When γ-Nb4N3 (space group I4/mmm) (+3% biaxial strain in the (001) plane, other dimensions held) is calculated with PW91, the density of states within about 0.2 eV of the Fermi level is 0.437 states/eV per atom.
We ran rev-vdW-DF2 on monoclinic MnPS3 (space group C2/m) (remark: not the ground state) and found that its lattice constant a is 6.018 Å, its lattice constant b is 10.42 Å, its lattice constant c is 6.710 Å, its density is 3.010 g/cm³, its mean distance to the nearest neighbour is 2.154 Å and its β of the conventional cell is 107.3 °. In the lab, it shows a = 6.077, b = 10.524, c = 6.796 Å (on the paper's own axes).
We ran LAK on triclinic Sc3Al2InN6 (space group P-1) (P-1 order with 43% unlike pairs) (remark: doubtful: it includes the strain energy of another functional's geometry) and found that its energy relative to the Cm order is -4.904 meV/atom.
When Co2NiZn7O10 (space group P3m1) is calculated with PBE+U, the lattice constant a is 3.274 Å and the lattice constant c is 26.65 Å.
We ran PW91 on a two-dimensional crystal of GeSe and found that its electron affinity is 3.49 eV.
We ran DFT-PBE on wurtzite GaSb (space group P63mc) and found that its elastic constant C44 is 23.45 GPa, its Poisson's ratio (Hill average) is 0.237, its Vickers hardness (empirical estimate) is 4.286 GPa, its longitudinal speed of sound in a polycrystal is 3.944 km/s, its transverse speed of sound in a polycrystal is 2.315 km/s and its elastic Debye temperature is 245.8 K. Measurements on GaSb (F-43m) find a microindentation hardness of 469 kgf/mm², a longitudinal speed of sound of 4.26 km/s (298 K), a transverse speed of sound of 2.52 km/s and a Debye temperature of 266 K. Measurements on GaSb (sphalerite, F-43m) find a Poisson's ratio of 0.3.
We ran DFT-PBEsol on orthorhombic Co3PdB2 (space group Fmm2) (+3% uniaxial strain along [001]) and found that its magnetic moment is 0.47 μB/atom.
When orthorhombic BiPO4 (space group Cmcm) (at 6 GPa) is calculated with DFT-PBEsol, the longest distance from P to its first shell of neighbours is 1.547 Å and the change in volume is -5.578 %.